LiBaAl3N4 (Cm, monoclinic) | PBEsol ΔSCF, scaled to measurement | estimated energy of the first Ce³⁺ 4f–5d absorption band: 2.32 eV